Computed values

With DFT-PBEsol, we obtain for orthorhombic Ge2 Pb1 Si1 (#25) (applied [100]–[001] shear of +4.5%) a density of states within about 0.2 eV of the Fermi energy of 0.094 states/eV per atom, an E(ε) − E(0) of 6.473 meV atom⁻¹ and a shearing stress of 1.750 GPa.
Calculations on orthorhombic Si1 Ti1 (#65) ((100)-plane biaxial strain: +2.4%) with DFT-PBEsol yield a maximum first-shell bond length around silicon of 2.867 Å and an ε_⊥ (normal to the (100) plane) of -2.434 %.
With SCAN, we obtain for monoclinic Ag1 Al1 S1 Se1 (#9) an electron effective mass m* of 0.19 m_e.
Calculations on rhombohedral N5 Nb1 Ti4 (#166) with PET-OMAD-S (machine-learned potential) (remark: without LO-TO splitting) yield a highest Γ-point phonon frequency of 616 cm^-1.
With PBE0@PBE, we obtain for monoclinic NaOH (#11) a calculated E_g (direct) of 5.572 eV.
Calculations on tetragonal ordered Sn0.5Ge2.5Pb2 (#119) with SevenNet-0 (machine-learned potential) yield an elastic stiffness c44 of 9.47 GPa, a ν_VRH of 0.400, an isotropic aggregate V_P of 2.868 km/s, a polycrystalline transverse sound velocity of 1.173 km/s and a Debye temperature derived from elastic moduli of 123.1 K.
With DFT-r2SCAN, we obtain for tetragonal O4 Sc1 Ta1 (#88) a hole eff. mass (directional harmonic avg.) of 1.758 m_e.
With TPSS, we obtain for rhombohedral B1 Ga1 Sb2 (#160) an average volume per atom of 23.6 A^3/atom.
Calculations on orthorhombic ordered Cd0.75Zn0.25F2 (#65) with SevenNet-l3i5 (machine-learned potential) yield a lowest ω_opt(Γ) (< 0 if imaginary) of 45.38 cm^-1.
With DFT-PBE, we obtain for cubic ordered CsCd0.5Hg0.5Cl3 (#225) an average volume per atom of 30.9 A^3/atom.
With DFT-r2SCAN, we obtain for tetragonal Nb1 P1 (#109) a B_0 of 195 GPa. Experiment gives Nb1 P1 (I41md) a bulk modulus of 207 GPa (synchrotron XRD in a diamond anvil cell).
Calculations on monoclinic ordered W0.25Mo0.75 (#10) ((001)-plane biaxial strain: +1.5%) with DFT-PBEsol yield a unit-cell parameter a of 2.761 Å, a length of lattice vector b of 4.505 Å, a cell parameter along the c axis of 5.139 Å, a calculated density of 12.46 g/cm3, a mean NN distance of 2.685 Å and a minimum first-shell distance around W of 2.688 Å.
Calculations on hexagonal WS2 ((0001)-plane biaxial strain: +1.5%) with rVV10 (remark: without LO-TO splitting) yield a highest Γ-point phonon frequency of 410 cm^-1. When unstrained WS2 (P63/mmc) is measured, the highest zone-centre phonon is 438.3 cm⁻¹ (powder, 300 K, infrared reflectance).
With MACE-MPA-0 (machine-learned potential), we obtain for LaMnFeGe2 (I-4m2) an average volume per atom of 18.2 A^3/atom.
With DFT-PBE, we obtain for rhombohedral C1 Ca2 Si3 (#155) (uniaxial strain ε = -2.4% along [1-100]) a density of states within about 0.4 eV of the Fermi energy of 0.289 states/eV per atom, an E(ε) − E(0) of 2.783 meV atom⁻¹ and an applied uniaxial stress (σ > 0 for tension) of -2.066 GPa.
With DFT-PBEsol, we obtain for zinc-blende ZnS (F-43m) (+2.4% biaxial strain in the (001) plane) a lowest ω_opt(Γ) (< 0 if imaginary) of 266.9 cm^-1, an ε_∞ (isotropic average) of 6.096 and a directionally averaged long-wavelength refractive index of 2.469. Experimentally, unstrained ZnS (cubic, F-43m) has a refractive index of 2.36 (polycrystal, at 600 nm, CVD, hot isostatically pressed, multispectral grade). Experimentally, unstrained ZnS (zincblende, F-43m) has an electronic permittivity of 5.07.
Calculations on orthorhombic Nb1 O8 Zr3 (#47) with SevenNet-l3i5 (machine-learned potential) yield an average volume per atom of 11.2 A^3/atom.
Calculations on trigonal ordered MoS0.5SeTe0.5 (#156) ((0001)-plane biaxial strain: +0.75%) with DFT-PBEsol (remark: doubtful: the gap is so narrow that the bands may be inverted) yield a hole eff. mass (directional harmonic avg.) of 0.928 m_e.
Calculations on PbSb2O6 (P-31m) with DFT (LDA) yield a calculated VBM–CBM gap of 2.02 eV. As measured, PbSb2O6 (P-31m) has an optical gap of 3.54 eV (taking the edge as indirect, at an unstated temperature, by diffuse reflectance, on a powder).
With PBE+D3(BJ), we obtain for trigonal ordered SnS0.5Se1.5 (#164) (remark: doubtful) a hole eff. mass (directional harmonic avg.) of 1.447 m_e.
Calculations on tetragonal Cr1 O4 V1 (#113) with DFT-r2SCAN yield a net magnetization of 0.50 μB/atom.
Calculations on In2Ga2P2SbAs (Cm) with DFT-r2SCAN yield an enthalpy of formation of -0.33 eV/atom.
Calculations on tetragonal C1 Co1 O2 Sr1 (#123) with DFT-PBE yield an enthalpy of formation of -0.65 eV/atom.
Calculations on hexagonal Cr6 Ge6 Tb1 (#191) with DFT-PBE yield a unit-cell parameter a of 5.110 Å and a cell parameter along the c axis of 8.321 Å.